Formula; Space group; Case; Theory; Remark; Result; lab value
Sc6Ga2N; Fm-3m; +1% biaxial strain in the (001) plane; AM05; -; DOS near E_F (about ±0.2 eV) 0.886 states/eV per atom; -
kotulskite (PdTe); -; -; DFT (LDA); -; "DOS near E_F (about ±0.2 eV) 0.524 states/eV per atom; average electron speed at the Fermi level 5.730 10⁵ m/s"; -
Ca2CoO3; Immm; -; DFT (r2SCAN); without LO-TO splitting; highest phonon wavenumber at q = 0 (without LO–TO splitting) 725 cm-1; -
Cu₂BaO₃; Cmmm, orthorhombic; -; DFT-PBEsol; -; mean atomic volume 14.6 Å^3/atom; -
Al₂MgO₄ spinel; -; -2.4% biaxial strain in the (111) plane; rigid-ion Morse (force field); -; mean atomic volume 9.1 Å^3/atom; unstrained Al2MgO4 (Fd-3m): volume = 9.45 Å³/atom (diffraction)
GaScN₂; Pmc2₁, orthorhombic; on the lattice of ScAlN2; hybrid DFT (HSE06); -; calculated bandgap 2.71 eV; -
AlAgZr₂; Pmm2, orthorhombic; -; DFT-PBEsol; -; "D_calc 6.922 g/cm³; avg. NN distance r_NN 2.912 Å; a 3.021 Å; b 4.916 Å; c-axis length 5.125 Å; average distance from the Al site to its 12 nearest neighbors 2.989 Å"; -
Mg2STe; P3m1; at 4 GPa; DFT (r2SCAN); -; mean atomic volume 25.7 Å^3/atom; -
ZnSn₂PbSe₂S₂; Cm, monoclinic; -; hybrid DFT (HSE06); -; formation energy -0.53 eV atom⁻¹; -
gamma-TiAl; P4/mmm; -; mBEEF; -; mean atomic volume 15.9 Å^3/atom; -
PbClI; P3m1, trigonal; on the lattice of CaClI; r²SCANh; -; calculated bandgap 3.48 eV; -
HgCl₂; P3m1, trigonal; on the lattice of HgBr2; r²SCAN+rVV10; without LO-TO splitting; highest phonon wavenumber at q = 0 (without LO–TO splitting) 198 cm-1; -
γ-InSe; -; -; HSE06+D3(BJ); -; calculated bandgap 1.15 eV; band gap = 1.26 eV (300 K, Photoluminescence)
TlAlPAs; Cm; -; hybrid DFT (HSE06); -; mean atomic volume 24.8 Å^3/atom; -
Ti2TaCu3; Pmmm; -; MACE-MPA-0 (machine-learned potential); without LO-TO splitting; highest phonon wavenumber at q = 0 (without LO–TO splitting) 233 cm-1; -
NbTaLi₂O₆; R3, rhombohedral; -; DFT (LDA); -; ΔH_mix relative to LiNbO₃ (R3c) and LiTaO₃ (R3c) 2.292 meV/atom; -